DFT results

HfFePd6 (P4/mmm), -1.6% biaxial strain in the (001) plane
functional: r2SCAN+rVV10
mean atomic volume: 14.7 A^3/atom

C4H7BrINSe2 (Cc), at the lattice parameters of C4H7BrINS2
functional: HSE06
computed direct band gap: 3.425 eV

Ag2Cu2Rh3 (I4mm)
functional: PBEsol+DMFT
maximum long-time d-shell magnetic moment in the paramagnetic phase: 0.256 Bohr magnetons
largest instantaneous d-shell magnetic moment: 1.292 Bohr magnetons
quasiparticle mass enhancement: 1.268

VHf3O8 (Pm)
functional: HSE06
largest atomic spin magnetic moment: 0.983 Bohr magnetons

SnZn8 (I4/mmm), at the lattice parameters of Cu8Sn
functional: HSE06
N(E) within ~0.2 eV of E_F: 0.225 states/eV per atom

Cu11Rh (C2/m)
functional: r2SCAN
Debye temperature from elastic wave velocities: 360.6 K

AgCr3O8 (C2/m)
functional: r2SCAN
remark: doubtful: it includes the strain energy of another functional's geometry
ΔE_f: -1.68 eV per atom

ordered Ti0.75Zr0.25Ru (C2/m)
functional: r2SCAN
computed VBM–CBM gap: 0.00 eV

Ta3B4 (Immm), +2.4% biaxial strain parallel to (001)
functional: SCAN+rVV10
mean atomic volume: 10.5 A^3/atom
measured: unstrained Ta3B4 (Immm): volume 10.30 Å³/atom (diffraction)

Na2SrSe2 (P-3m1), -1% biaxial strain in the (11-20) plane
functional: GLLB-SC
electron band mass: 0.28 m_0

TiCu5 (F-43m), +1% uniaxial strain along [110]
functional: PBEsol
mean atomic volume: 12.4 A^3/atom

WCs2Cl4I2 (I4/mmm)
functional: PBEsol
computed VBM–CBM gap: 0.00 eV